First-principles data

[r2SCAN meta-GGA] MgGeN2 in R3m, +1.6% biaxial strain in the (0001) plane: calculated band gap = 0.44 eV [lab value: MgGeN2 (Pna21): band gap 4.28 eV (film, optical transmittance)]
[DFT (PBE)] cubic VFeIrGe in F-43m, cubic (remark: not the ground state): volume = 13.3 Å³ per atom
[DFT (PBE)] cubic Ti3AlN in Pm-3m, cubic, -0.75% biaxial strain in the (001) plane: energy relative to the unstrained cell = 0.561 meV/atom, mean in-plane stress, positive in tension = -1.032 GPa
[r2SCAN meta-GGA] trigonal SbGaN2 in P3m1, trigonal: calculated band gap = 0.29 eV
[PBE+U] tetragonal MgCoNbO4 in P4_122, tetragonal: net magnetic moment = 0.29 μB per atom
[DFT (PBE)] cubic TmFe2In in Fm-3m, cubic: net magnetic moment = 1.41 μB per atom
[DFT-LDA] trigonal Zn2GeTe3 in P3m1, trigonal (remark: without LO-TO splitting): highest zone-center phonon frequency = 201 cm⁻¹
[DFT (PBEsol)] tetragonal Pb3Zr2SnO9 in P4mm, tetragonal: hole mass (harmonic mean over directions) = 0.778 m_e
[DFT (PBEsol)] Y2ZrSiO7 in Cm: mean electron effective mass = 0.49 electron masses
[PET-OMAD-S (machine-learned potential)] rhombohedral WTi4C5 in R-3m, rhombohedral, +3% biaxial strain in the (10-10) plane, other dimensions held: energy relative to the unstrained cell = 32.81 meV/atom, mean in-plane stress, positive in tension = 16.35 GPa
[PET-OMat-S (machine-learned potential)] trigonal CdGeNSb in P3m1, trigonal: shear modulus (Hill average) = 21.36 GPa, Young's modulus (Hill average) = 56.61 GPa, elastic constant C11 = 99.89 GPa, elastic constant C12 = 37.18 GPa, elastic constant C13 = 26.36 GPa, elastic constant C33 = 107.0 GPa
[DFT (PBE)] Cd3Zn3P4 in P-43m: volume = 21.4 Å³ per atom